Compound; Symmetry; System; experiment; Theory; Remark; Result
trigonal ordered In0.75Al0.25N; P3m1, no. 156; -; -; SevenNet-0 (machine-learned potential); -; formation energy from the elements -0.2 eV/atom
ZnLa2O4; I4/mmm; +1.12% shear strain between [110] and [001]; -; MACE-MPA-0+D3(BJ) (machine-learned potential); -; "energy relative to the unstrained structure 0.261 meV/atom; shear stress component 0.544 GPa"
hexagonal titanium molybdenum sulfide Ti3MoS8; P-6m2, no. 187; ε = +2.4% along [11-20], all other strain components zero; -; GFN1-xTB (tight binding); -; "average DOS within approximately ±0.4 eV of the Fermi level 0.583 states/eV per atom; energy relative to the unstrained structure 4.184 meV/atom; uniaxial stress σ (positive in tension) 2.917 GPa"
tetragonal niobium phosphide NbP; I41md, no. 109; -1.5% (110) biaxial strain; -; GGA-PBEsol; -; volume 15 Å³ per atom
orthorhombic AgPt2AsO4; Immm, no. 71; -; -; MACE-MPA-0 (machine-learned potential); doubtful: it relaxed to a cell whose proportions differ from the given one's by over 8%; formation energy from the elements -0.4 eV/atom
MgAu6Zn; P4/mmm; -; -; PET-OMAD-S (machine-learned potential); -; formation energy from the elements -0.3 eV/atom
tausonite (SrTiO3); -; -1% (001) biaxial strain; SrTiO3 (Pm-3m): band gap = 3.26 eV (an indirect gap, at a low temperature, by optical absorption, on a single crystal); HSE; -; calculated band gap 3.2 eV
CoAg3; Pmmm; -; -; GGA-PBE; -; volume 16 Å³ per atom